Simulation summary

PBE+D3(BJ) predicts that CdI2-type TiTe₂ has a unit cell dimension a of 3.699 Å, a lattice parameter c of 6.379 Å, a crystallographic density Dx of 6.660 g cm⁻³, an average nearest-neighbor distance ⟨dNN⟩ of 2.748 Å and a mean layer spacing of 6.379 Å. In experiments on it, a = 3.77, c = 6.49 Å (hexagonal) and the density is 6.24 g/cm³. rev-vdW-DF2 predicts that a Bi dopant on a W site (Bi_W) in NbWS₂Se₂ in P3m1 (1/4 substitution) has a unit cell dimension a of 3.419 Å, a lattice parameter c of 12.42 Å, a ⟨dNN⟩ (dopant site, 6-fold coordination) of 2.735 Å and a relative change in volume per atom of 5.408 %. rev-vdW-DF2 gives GeSb₂Se₄ in R3m a unit cell dimension a of 4.023 Å, a lattice parameter c of 39.01 Å, a crystallographic density Dx of 5.757 g cm⁻³, an average nearest-neighbor distance ⟨dNN⟩ of 2.792 Å and a mean layer spacing of 13.01 Å. PBE+D3(BJ) predicts that a Sb dopant on a Se site (Sb_Se) (site 2 of 3) in WMoSSe₃ in P3m1 (1/12 substitution) has a unit cell dimension a of 3.264 Å, a lattice parameter c of 12.54 Å, a ⟨dNN⟩ (dopant site, 3-fold coordination) of 2.752 Å and a relative change in volume per atom of 0.676 %. PBEsol gives a B dopant on a C site (B_C) in Si₅C in I-4m2 (1/5 substitution) a unit cell dimension a of 3.562 Å, a lattice parameter c of 15.62 Å, a ⟨dNN⟩ (dopant site, 4-fold coordination) of 2.112 Å and a relative change in volume per atom of 0.937 %. PBE predicts that PbSn₃O₈ in Cmmm has a unit cell dimension a of 6.899 Å, a cell parameter along the b axis of 6.924 Å and a lattice parameter c of 6.580 Å. PBEsol predicts that a Se dopant on a N site (Se_N) in Ga₂AsN in P-4m2 (1/8 substitution) has a unit cell dimension a of 3.669 Å, a lattice parameter c of 5.102 Å, a ⟨dNN⟩ (dopant site, 4-fold coordination) of 2.585 Å and a relative change in volume per atom of 4.651 %. PBEsol gives a Cd dopant on a Li site (Cd_Li) (site 4 of 6) in Li₁₁Mg in P-6m2 (1/44 substitution) a unit cell dimension a of 3.073 Å, a lattice parameter c of 29.78 Å, a ⟨dNN⟩ (dopant site, 12-fold coordination) of 3.017 Å and a relative change in volume per atom of -1.326 %. PBEsol gives a Ga dopant on a Co site (Ga_Co) in costibite (CoSbS) (1/8 substitution) a unit cell dimension a of 3.626 Å, a cell parameter along the b axis of 4.860 Å, a lattice parameter c of 5.818 Å, a ⟨dNN⟩ (dopant site, 6-fold coordination) of 2.558 Å and a relative change in volume per atom of 3.853 %. PBE gives Al substituting for Si (next to 6 Li, 1 Si and 3 Zn) in Li2ZnSi3 in Cm (1 in 12) a unit cell dimension a of 7.042 Å, a cell parameter along the b axis of 4.080 Å, a lattice parameter c of 6.626 Å, a ⟨dNN⟩ (dopant site, 10-fold coordination) of 2.667 Å and a relative change in volume per atom of 1.322 %. PBE predicts that a N dopant on a C site (N_C) (next to 2 Hf and 4 Ta) in HfTa₃C₄ in R-3m (1-in-16 doping, with +3% equibiaxial strain parallel to (111)) has a unit cell dimension a of 6.574 Å, a lattice parameter c of 7.656 Å, a ⟨dNN⟩ (dopant site, 6-fold coordination) of 2.344 Å and a relative change in volume per atom of -0.061 %. r²SCAN predicts that Ge₂N₂O in Cmc2₁ has a unit cell dimension a of 9.340 Å, a cell parameter along the b axis of 5.782 Å, a lattice parameter c of 5.130 Å, a crystallographic density Dx of 4.537 g cm⁻³, an average nearest-neighbor distance ⟨dNN⟩ of 1.787 Å and an average bond length from Ge to its 4 closest atoms of 1.813 Å. When it is measured, a = 9.312, b = 5.755, c = 5.105 Å (time-of-flight neutron diffraction, on the paper's own axes). PBEsol gives a (001) film of PtAs₂ (~11 Å thick) a unit cell dimension a of 3.613 Å, a cell parameter along the b axis of 10.91 Å, an average nearest-neighbor distance ⟨dNN⟩ of 2.489 Å and a vertical distance between the top and bottom atoms of 9.615 Å. PBEsol predicts that MnFeNi2 in Pmmm (remark: not the ground state) has a unit cell dimension a of 2.442 Å, a cell parameter along the b axis of 3.550 Å, a lattice parameter c of 4.901 Å, a crystallographic density Dx of 8.916 g cm⁻³, an average nearest-neighbor distance ⟨dNN⟩ of 2.442 Å and a smallest interatomic separation of 2.442 Å. LDA predicts that Nb₂CN in R-3m has a unit cell dimension a of 3.113 Å and a lattice parameter c of 15.24 Å. PBEsol predicts that TiNbO4 in I-4m2 has a unit cell dimension a of 3.903 Å, a lattice parameter c of 9.561 Å, a crystallographic density Dx of 4.670 g cm⁻³, an average nearest-neighbor distance ⟨dNN⟩ of 1.988 Å and a smallest interatomic separation of 1.988 Å. PBE gives Cd₂AsCl in P3m1 a unit cell dimension a of 4.494 Å, a lattice parameter c of 7.053 Å, a crystallographic density Dx of 4.512 g cm⁻³, an average nearest-neighbor distance ⟨dNN⟩ of 2.642 Å and a smallest interatomic separation of 2.565 Å. PBE predicts that Mo₆CoAl in Pm-3 has a unit cell dimension a of 4.926 Å, a crystallographic density Dx of 9.189 g cm⁻³, an average nearest-neighbor distance ⟨dNN⟩ of 2.529 Å and an average bond length from Co to its 12 closest atoms of 2.752 Å. PBE+D3(BJ) gives NbMo₃S₈ in P-6m2 a unit cell dimension a of 3.185 Å and a lattice parameter c of 23.98 Å. PBEsol gives Ga3Al2AsSb4 in Cm a unit cell dimension a of 14.16 Å, a cell parameter along the b axis of 4.277 Å, a lattice parameter c of 10.46 Å, a crystallographic density Dx of 4.975 g cm⁻³, an average nearest-neighbor distance ⟨dNN⟩ of 2.578 Å and an interaxial angle β in the conventional cell of 119.6 degrees. PBE gives an In dopant on a Zn site (In_Zn) (site 1 of 2) in 4H-ZnS (6.25% In-doped) a unit cell dimension a of 3.881 Å, a lattice parameter c of 12.75 Å, a ⟨dNN⟩ (dopant site, 4-fold coordination) of 2.597 Å and a relative change in volume per atom of 3.037 %. PBE+D3(BJ) predicts that a F dopant on an O site (F_O) (next to 2 Zn) in Sn₃ZnO₄ in Pmm2 (1/16 substitution) has a unit cell dimension a of 3.881 Å, a cell parameter along the b axis of 7.508 Å, a lattice parameter c of 4.625 Å, a ⟨dNN⟩ (dopant site, 2-fold coordination) of 2.204 Å and a relative change in volume per atom of -3.253 %. r²SCAN predicts that a Nb dopant on a Ta site (Nb_Ta) in TiTaCN in R3m (1/7 substitution) has a unit cell dimension a of 3.081 Å, a lattice parameter c of 15.19 Å, a ⟨dNN⟩ (dopant site, 6-fold coordination) of 2.219 Å and a relative change in volume per atom of 0.053 %. PBEsol predicts that CdCuSe₂ in R3m has a unit cell dimension a of 4.010 Å, a lattice parameter c of 20.20 Å, a crystallographic density Dx of 5.915 g cm⁻³, an average nearest-neighbor distance ⟨dNN⟩ of 2.430 Å and a smallest interatomic separation of 2.367 Å.